VNb3N4 [No. 166], at 8 GPa by DFT-PBE → lattice parameter a 3.051 Å, lattice constant c 29.90 Å, ρ 7.971 g/cm3, average nearest-neighbor distance 2.146 Å, distance from vanadium to the closest atom in its first coordination shell 2.087 Å, longest V bond length in the first coordination shell 2.087 Å
VPtSe4 [No. 164] by PBE+D3(BJ) → lattice parameter a 3.616 Å, lattice constant c 10.61 Å, ρ 7.765 g/cm3, average nearest-neighbor distance 2.513 Å
ScInGaN3 [No. 8], -1.6% isotropic strain within the (100) plane by DFT-PBEsol → lattice parameter a 12.39 Å, b lattice parameter 3.338 Å, lattice constant c 7.943 Å, ρ 5.631 g/cm3, average nearest-neighbor distance 2.016 Å, distance from gallium to the closest atom in its first coordination shell 1.926 Å
SrTlV2F11 [I4/m] by PBE+U → lattice parameter a 7.891 Å, lattice constant c 14.39 Å
BaHfPCl [No. 160] by DFT-PBEsol → lattice parameter a 3.949 Å, lattice constant c 21.37 Å, ρ 6.598 g/cm3, average nearest-neighbor distance 2.730 Å
AlB5As6 [No. 38] by PBE+D3(BJ) → lattice parameter a 6.985 Å, b lattice parameter 3.457 Å, lattice constant c 18.37 Å, ρ 3.973 g/cm3, average nearest-neighbor distance 1.983 Å, distance from arsenic to the closest atom in its first coordination shell 1.887 Å
VTaCSi [No. 160], at 10 GPa by DFT-r2SCAN → lattice parameter a 2.967 Å, lattice constant c 19.27 Å, ρ 9.223 g/cm3, average nearest-neighbor distance 2.188 Å, mean distance between the vanadium site and the 3 closest atoms 1.994 Å
In4Te3S [Cmmm], -0.8% biaxial strain in the (001) plane by DFT-PBE → lattice parameter a 7.058 Å, b lattice parameter 12.02 Å, lattice constant c 12.04 Å, ρ 5.687 g/cm3, average nearest-neighbor distance 2.938 Å, distance from indium to the closest atom in its first coordination shell 2.527 Å
IrCoSi2 [P21], +1.2% biaxial strain in the (001) plane by DFT-PBEsol → lattice parameter a 4.623 Å, b lattice parameter 4.654 Å, lattice constant c 4.521 Å, ρ 10.49 g/cm3, average nearest-neighbor distance 2.363 Å, distance from cobalt to the closest atom in its first coordination shell 2.322 Å
AuAg3 [No. 166] by DFT-PBE → lattice parameter a 2.940 Å, lattice constant c 28.58 Å, ρ 12.12 g/cm3, average nearest-neighbor distance 2.921 Å
Ti2CrMnO6 [No. 1] by PBE+U → lattice parameter a 5.119 Å, b lattice parameter 5.182 Å, lattice constant c 5.564 Å
ordered PbZr0.5Ti0.5O3 [No. 107], -2.4% isotropic strain within the (001) plane by DFT-PBEsol → lattice parameter a 5.533 Å, lattice constant c 8.729 Å, ρ 8.071 g/cm3, average nearest-neighbor distance 2.024 Å, distance from titanium to the closest atom in its first coordination shell 1.804 Å, longest Ti bond length in the first coordination shell 2.409 Å
Zr5Te2Se2 [C2/m], +1% biaxial strain in the (100) plane by DFT (LDA) → lattice parameter a 14.64 Å, b lattice parameter 3.730 Å, lattice constant c 10.19 Å, ρ 7.126 g/cm3, average nearest-neighbor distance 2.776 Å, distance from selenium to the closest atom in its first coordination shell 2.716 Å
cubic perovskite cesium cadmium fluoride by DFT-PBE → lattice parameter a 4.561 Å, ρ 5.290 g/cm3, average nearest-neighbor distance 2.470 Å; vs experimental value: a = 4.465 Å (295 K, X-ray diffraction), density 5.639 g/cm³ (perovskite (cubic), 298 K, X-ray)
BiSbSe3 [R3m], at 8 GPa by DFT-r2SCAN → lattice parameter a 3.958 Å, lattice constant c 26.37 Å, ρ 7.904 g/cm3, average nearest-neighbor distance 2.795 Å, distance from selenium to the closest atom in its first coordination shell 2.756 Å, longest Se bond length in the first coordination shell 2.902 Å
BaZrSb6 [No. 12] by DFT-PBE → lattice parameter a 15.27 Å, b lattice parameter 4.305 Å, lattice constant c 9.624 Å, ρ 6.153 g/cm3, average nearest-neighbor distance 2.983 Å, lattice angle β of the conventional cell 125.1 degrees
Li2FeCoP2 [P-4m2], -1% biaxial strain in the (001) plane by DFT-PBE → lattice parameter a 3.637 Å, lattice constant c 5.871 Å, ρ 4.076 g/cm3, average nearest-neighbor distance 2.336 Å, distance from lithium to the closest atom in its first coordination shell 2.599 Å, longest Li bond length in the first coordination shell 2.721 Å
GaAlNP [Pmm2], +1% biaxial strain in the (010) plane by DFT-PBE → lattice parameter a 3.547 Å, b lattice parameter 3.548 Å, lattice constant c 5.000 Å, ρ 3.740 g/cm3, average nearest-neighbor distance 2.098 Å, distance from nitrogen to the closest atom in its first coordination shell 1.996 Å
RbCuVN2 [No. 115] by DFT-PBE → lattice parameter a 3.560 Å, lattice constant c 6.517 Å, ρ 4.585 g/cm3, average nearest-neighbor distance 2.190 Å
AgCu5Cl6 [No. 156], under uniaxial strain of +0.75% in the [11-20] direction by DFT (LDA) → lattice parameter a 3.670 Å, lattice constant c 19.00 Å, ρ 4.755 g/cm3, average nearest-neighbor distance 2.256 Å, distance from chlorine to the closest atom in its first coordination shell 2.221 Å, longest Cl bond length in the first coordination shell 2.436 Å
AgIn2Sn2 [Fmm2] by DFT-PBEsol → lattice parameter a 3.553 Å, b lattice parameter 5.316 Å, lattice constant c 25.41 Å, ρ 7.956 g/cm3, average nearest-neighbor distance 3.001 Å, distance from silver to the closest atom in its first coordination shell 2.861 Å
Ba2BiNbO6 [No. 123] by DFT-PBEsol → lattice parameter a 4.273 Å, lattice constant c 8.533 Å, ρ 7.168 g/cm3, average nearest-neighbor distance 2.242 Å
zirconium nitride chloride [No. 166] by PBE+D3(BJ) → lattice parameter a 3.602 Å, lattice constant c 27.53 Å, ρ 4.533 g/cm3, average nearest-neighbor distance 2.335 Å, distance from nitrogen to the closest atom in its first coordination shell 2.128 Å, longest N bond length in the first coordination shell 2.169 Å; vs experimental value: a = 3.605, c = 27.672 Å (single crystal, single-crystal X-ray diffraction)
NbW6 [Fmmm], +0.5% uniaxial strain along [001] by DFT-PBE → lattice parameter a 3.194 Å, b lattice parameter 4.516 Å, lattice constant c 31.87 Å, ρ 17.28 g/cm3, average nearest-neighbor distance 2.757 Å, distance from tungsten to the closest atom in its first coordination shell 2.754 Å
GeSiO4 [Pc] by DFT (LDA) → lattice parameter a 4.975 Å, b lattice parameter 5.034 Å, lattice constant c 8.528 Å, ρ 3.151 g/cm3, average nearest-neighbor distance 1.640 Å, lattice angle β of the conventional cell 125.6 degrees
Sn2CO6 [No. 21] by DFT-PBE → lattice parameter a 5.468 Å, b lattice parameter 9.140 Å, lattice constant c 6.074 Å, ρ 3.779 g/cm3, average nearest-neighbor distance 1.643 Å
YFe2Al3 [No. 191] by DFT-PBE → lattice parameter a 9.073 Å, lattice constant c 4.112 Å
Hf2Mo2C3 [No. 160], +2% isotropic strain within the (11-20) plane by DFT-PBE → lattice parameter a 3.255 Å, lattice constant c 30.52 Å, ρ 10.59 g/cm3, average nearest-neighbor distance 2.177 Å, distance from carbon to the closest atom in its first coordination shell 2.045 Å, longest C bond length in the first coordination shell 2.389 Å
ordered Ge0.125Si0.875 [No. 35], at 1.5 GPa by DFT-PBE → lattice parameter a 3.870 Å, b lattice parameter 9.436 Å, lattice constant c 9.497 Å, ρ 2.578 g/cm3, average nearest-neighbor distance 2.357 Å, distance from silicon to the closest atom in its first coordination shell 2.345 Å
ordered Hf0.5Ti0.5O2 [No. 119] by DFT-PBE → lattice parameter a 3.911 Å, lattice constant c 10.15 Å, ρ 6.213 g/cm3, average nearest-neighbor distance 1.997 Å; vs experimental value: Hf0.5Ti0.5O2 (Pbcn): density 7.21 g/cm³
TiTaW2Co12 [No. 38], -0.75% isotropic strain within the (001) plane by DFT-PBEsol → lattice parameter a 4.986 Å, b lattice parameter 7.047 Å, lattice constant c 10.09 Å, ρ 12.21 g/cm3, average nearest-neighbor distance 2.479 Å, distance from titanium to the closest atom in its first coordination shell 2.484 Å
Ca3CoNb2O9 [No. 1] by PBE+U → lattice parameter a 5.573 Å, b lattice parameter 5.620 Å, lattice constant c 6.937 Å